1. CeRu2Si2 (I4/mmm), -3% biaxial strain in the (100) plane: rSCAN total magnetic moment per atom 0.03 μB/atom
2. NaZnO4 (P2/m, No. 10), +1.5% uniaxial strain along [010]: DFT-PBEsol lattice parameter along the a axis 3.933 angstrom, lattice parameter b 3.214 angstrom, cell length c 5.110 angstrom, density 3.919 g/cm3, ⟨dNN⟩ 1.670 angstrom, smallest first-neighbour distance of zinc 2.091 angstrom
3. NaTlSb2Se4 (C2/m, No. 12): PET-OMAD-S (machine-learned potential) average volume per atom 26.5 Å³ per atom
4. TaVMoO8 (Cm): PET-OMat-S (machine-learned potential) minimum optical phonon frequency ω_min at the Γ point (imaginary modes negative) -205.7 cm-1
5. Ge2C3 (R-3m, No. 166): rVV10 density 5.189 g/cm3, ⟨dNN⟩ 1.790 angstrom, lattice parameter along the a axis 2.912 angstrom, cell length c 47.41 angstrom, mean first-shell distance ⟨R⟩ for the Ge site 2.084 angstrom
6. Sc3In2N5 (R-3m, No. 166), +1.5% biaxial strain in the (0001) plane: DFT-PBE strain perpendicular to the (0001) plane -0.743 %
7. alpha-CsPbI3, at 4 GPa: DFT-PBE average volume per atom 44.0 Å³ per atom [experiment: CsPbI3 (Pnma) at ambient pressure: volume = 44.39 Å³/atom (293 K, diffraction)]
8. FeMn2Ni (P4/mmm, No. 123), on the lattice of FePt2Ni: MACE-MPA-0 (machine-learned potential) stiffness matrix element C44 69.54 GPa, Poisson's ratio (Voigt–Reuss–Hill average) 0.227, polycrystalline P-wave velocity 3.963 km/s, polycrystalline shear wave velocity 2.356 km/s, Debye temperature from elastic constants 323.9 K
9. In4P3As (Amm2, No. 38): AM05 (remark: doubtful: the gap is so narrow that the bands may be crossed or inverted) computed minimum direct band gap 0.104 eV
10. rutile GeO2 (P4_2/mnm, No. 136): MACE-MPA-0 (machine-learned potential) G_Hill 129.6 GPa, E_Hill 320.9 GPa, stiffness matrix element C11 275.3 GPa, stiffness matrix element C12 139.3 GPa, stiffness matrix element C13 146.5 GPa, stiffness matrix element C33 474.8 GPa [experiment: shear modulus = 150 GPa (tetragonal, isotropic average), Young's modulus = 378 GPa (tetragonal), C11 = 337.2 GPa (rutile structure, 298 K), C12 = 188.2 GPa (rutile structure, 298 K), C13 = 187.4 GPa (single crystal, ultrasonics), C33 = 599.4 GPa (single crystal, ultrasonics)]
11. Co2Re2O7 (R-3m): PBE+U total magnetic moment per atom 0.07 μB/atom
12. MoSnSe4, sheet: PW91 near-Fermi-level density of states (DOS, window half-width ≈ 0.2 eV) 0.554 states/eV per atom
13. LiNi3AlO5 (C2/m, No. 12): PBE+U lattice parameter along the a axis 5.067 angstrom, lattice parameter b 14.58 angstrom, cell length c 5.147 angstrom, ∠(a, c) of the conventional cell 110.5 deg
14. PdNi3Ge4 (Pm, No. 6), -1.5% uniaxial strain along [001]: DFT-PBEsol near-Fermi-level density of states (DOS, window half-width ≈ 0.2 eV) 0.284 states/eV per atom, elastic strain energy 1.320 meV/atom, stress along the uniaxial loading direction (positive for tension) -1.918 GPa
15. Ti3Se2O4 (C2, No. 5), -3% biaxial strain in the (001) plane: PBE0 computed band gap 3.07 eV
16. TiWN2 (P-6m2, No. 187), at 2 GPa: DFT-PBEsol lattice parameter along the a axis 2.861 angstrom, cell length c 5.403 angstrom, density 11.26 g/cm3, ⟨dNN⟩ 2.125 angstrom, ⟨dNN⟩ (W site, 6-fold coordination) 2.116 angstrom
17. Ca5CdO6 (Cm, No. 8): DFT-PBEsol average volume per atom 15.9 Å³ per atom
18. MnP-type PtGe (Pnma, No. 62), +2% uniaxial strain along [010]: DFT-PBEsol near-Fermi-level density of states (DOS, window half-width ≈ 0.2 eV) 0.283 states/eV per atom, elastic strain energy 2.276 meV/atom, stress along the uniaxial loading direction (positive for tension) 1.964 GPa
19. CuAu-ordered InGaP2 (P-4m2, No. 115): DFT-PBEsol minimum optical phonon frequency ω_min at the Γ point (imaginary modes negative) 78.24 cm-1
20. cubic CsSnBr3 (Pm-3m, No. 221): TASK hole effective mass (harmonic mean over directions) 0.097 m0
21. Ba3PbNb2O9 (P6_3/mmc, No. 194), +0.5% biaxial strain in the (0001) plane: DFT-PBEsol computed minimum direct band gap 2.836 eV
22. BaPbSn2O6 (Amm2, No. 38), -1.5% biaxial strain in the (100) plane: DFT-PBEsol average volume per atom 13.7 Å³ per atom
23. Fe2AsO5 (C2/c): DFT-r2SCAN maximum site-projected spin moment 3.990 μB
24. AsAlO3 (R3m, No. 160), at 3 GPa: PW91 electron effective mass m* 0.72 m0
25. Cd2Cl3Br (P-6m2): DFT-PBEsol (remark: doubtful) direction-averaged optical dielectric constant 3.764
26. Zn3SeTe2 (I-4m2, No. 119): PBE0@PBE computed band gap 2.69 eV
27. WMo3S6Se2 (Cm, No. 8): r²SCAN+D3(BJ) (remark: doubtful) electron effective mass m* 0.59 m0
28. HfSiS (P4/nmm, No. 129), +1% biaxial strain in the (001) plane: DFT-PBEsol strain perpendicular to the (001) plane -0.554 %
29. rock-salt MnS (Fm-3m), on the lattice of CdS: PBE+SOC total magnetic moment per atom 2.46 μB/atom
30. HfWO4 (P4/mmm, No. 123): DFT-PBE minimum optical phonon frequency ω_min at the Γ point (imaginary modes negative) 49.61 cm-1
31. Pb2HfZrO6 (R3m, No. 160): RPBE computed band gap 3.14 eV
32. hexagonal ReB2 (P63/mmc): DFT (LDA) near-Fermi-level density of states (DOS, window half-width ≈ 0.2 eV) 0.209 states/eV per atom